Calculated properties

GGA-PBEsol gives AgHS (Pmc21) a volume per atom of 16 Å3/atom.
r²SCAN+rVV10 predicts that orthorhombic FeSi2 (pressure: 2 GPa) has a volume per atom of 12 Å3/atom. In experiments on FeSi2 (Cmce) at ambient pressure, the volume is 12.54 Å³/atom (diffraction).
r²SCAN predicts that BaCuN (C2/c) has a volume per atom of 21 Å3/atom. In the lab, BaCuN (C2/c) shows a volume of 20.67 Å³/atom (diffraction).
GGA-PBEsol gives Au4Cu3 (Immm) a volume per atom of 15 Å3/atom.
HSE gives ordered Ga0.25Al0.75Sb0.25P0.25As0.5 (Imm2) (Imm2 site ordering, fraction of unlike pairs = 100%) a volume per atom of 24 Å3/atom.
optB86b-vdW predicts that ZnSnGePAs (P1) has a volume per atom of 22 Å3/atom.
GGA-PBEsol predicts that W2P3 (C2/m) has a volume per atom of 15 Å3/atom.
r²SCAN+rVV10 gives PtNb2S6 (C2/m) (pressure: 2 GPa) a volume per atom of 19 Å3/atom.
HSE gives Sr2Ga2Bi (Cmmm) a volume per atom of 30 Å3/atom.
SG4 predicts that In5GaP3Sb3 (P3m1) has a volume per atom of 29 Å3/atom.
PET-OMAD-S (machine-learned potential) predicts that Y6As2Sb3Bi (C2/m) has a volume per atom of 27 Å3/atom.
SevenNet-l3i5 (machine-learned potential) gives CuAg5 (Cmmm) a volume per atom of 17 Å3/atom.